Calculated properties

zincblende gallium arsenide (space group No. 216) by PET-OMat-S+D3(BJ) (machine-learned potential) (remark: without LO-TO splitting) -> highest phonon wavenumber at q = 0 (without LO–TO splitting) 264 cm^-1; vs expt.: highest zone-centre phonon 268.2 cm⁻¹ (far-infrared ellipsometry)
Mg2SnTe3 (space group No. 71) by PET-OMAD-S (machine-learned potential) (remark: without LO-TO splitting) -> highest phonon wavenumber at q = 0 (without LO–TO splitting) 202 cm^-1
Hf3Ru2Ni (space group No. 123) by PET-OMat-S (machine-learned potential) (remark: without LO-TO splitting) -> highest phonon wavenumber at q = 0 (without LO–TO splitting) 197 cm^-1
AgLaCoAl2 (space group No. 123) by SevenNet-l3i5 (machine-learned potential) (remark: without LO-TO splitting) -> highest phonon wavenumber at q = 0 (without LO–TO splitting) 502 cm^-1
HgF2 (mercuric fluoride) (space group No. 62), +2% strain applied along the [100] axis by PET-OMAD-S+D3(BJ) (machine-learned potential) (remark: without LO-TO splitting) -> highest phonon wavenumber at q = 0 (without LO–TO splitting) 378 cm^-1
chalcopyrite copper aluminum ditelluride, biaxially strained by -3% in the (100) plane by HSE06 hybrid DFT (remark: without LO-TO splitting) -> highest phonon wavenumber at q = 0 (without LO–TO splitting) 333 cm^-1
In3GaAsPSb2 (space group No. 8), biaxially strained by -1.5% in the (001) plane by PET-OMAD-S (machine-learned potential) (remark: without LO-TO splitting) -> highest phonon wavenumber at q = 0 (without LO–TO splitting) 336 cm^-1
VCr3B2 (space group No. 42), +1.6% strain applied along the [001] axis by DFT (PBEsol) (remark: without LO-TO splitting) -> highest phonon wavenumber at q = 0 (without LO–TO splitting) 684 cm^-1
TiPtAl5 (space group No. 123) by DFT (PBEsol) (remark: without LO-TO splitting) -> highest phonon wavenumber at q = 0 (without LO–TO splitting) 347 cm^-1
B3 aluminum antimonide, +1% strain applied along the [110] axis by r2SCAN meta-GGA (remark: without LO-TO splitting) -> highest phonon wavenumber at q = 0 (without LO–TO splitting) 315 cm^-1; vs expt.: unstrained AlSb (F-43m): highest zone-centre phonon 319 cm⁻¹ (infrared reststrahlen reflectivity)
InB3PSb3 (space group No. 25) by r2SCAN meta-GGA (remark: without LO-TO splitting) -> highest phonon wavenumber at q = 0 (without LO–TO splitting) 682 cm^-1
Sr2Se3 (space group No. 109), at the lattice parameters of Ba2Se3 by DFT (PBEsol) (remark: without LO-TO splitting) -> highest phonon wavenumber at q = 0 (without LO–TO splitting) 248 cm^-1
Mg2Zn3S3Te2 (space group R3m), +2% uniaxial strain along [1-100] by DFT (PBEsol) (remark: without LO-TO splitting) -> highest phonon wavenumber at q = 0 (without LO–TO splitting) 355 cm^-1
Ga5As2Sb3 (space group I-4m2) by r2SCAN meta-GGA (remark: without LO-TO splitting) -> highest phonon wavenumber at q = 0 (without LO–TO splitting) 253 cm^-1
AgAl7 (space group P-1) by DFT (PBEsol) (remark: without LO-TO splitting) -> highest phonon wavenumber at q = 0 (without LO–TO splitting) 317 cm^-1
SrSiO3 (space group Pm-3m) by DFT (PBEsol) (remark: without LO-TO splitting) -> highest phonon wavenumber at q = 0 (without LO–TO splitting) 623 cm^-1
chalcopyrite ZnSiP2 (space group I-42d), -2% uniaxial strain along [110] by DFT (PBEsol) (remark: without LO-TO splitting) -> highest phonon wavenumber at q = 0 (without LO–TO splitting) 490 cm^-1; vs expt.: unstrained ZnSiP2 (I-42d): highest zone-centre phonon 494 cm⁻¹ (optical phonon spectroscopy)
RhIn2 (space group No. 36), -3% strain applied along the [001] axis by HSE06 hybrid DFT (remark: without LO-TO splitting) -> highest phonon wavenumber at q = 0 (without LO–TO splitting) 230 cm^-1
Ag2HfI6 (space group No. 148), at the lattice parameters of Na2HfI6 by rVV10 (remark: without LO-TO splitting) -> highest phonon wavenumber at q = 0 (without LO–TO splitting) 131 cm^-1
BaTa2O6 (barium metatantalate) (space group No. 162), biaxially strained by +0.8% in the (0001) plane by DFT (PBEsol) (remark: without LO-TO splitting) -> highest phonon wavenumber at q = 0 (without LO–TO splitting) 752 cm^-1
W5Mo4 (space group No. 139), biaxially strained by -2% in the (100) plane by PET-OMAD-S (machine-learned potential) (remark: without LO-TO splitting) -> highest phonon wavenumber at q = 0 (without LO–TO splitting) 259 cm^-1
W2CoIr3 (space group No. 166) by r2SCAN meta-GGA (remark: not the ground state; doubtful; without LO-TO splitting) -> highest phonon wavenumber at q = 0 (without LO–TO splitting) 385 cm^-1
NbSnSeTe3 (space group No. 156) by r2SCAN+rVV10 (remark: without LO-TO splitting) -> highest phonon wavenumber at q = 0 (without LO–TO splitting) 267 cm^-1
TaNb3V2C3 (space group No. 156) by PET-MAD-S 1.6 (machine-learned potential) (remark: without LO-TO splitting) -> highest phonon wavenumber at q = 0 (without LO–TO splitting) 626 cm^-1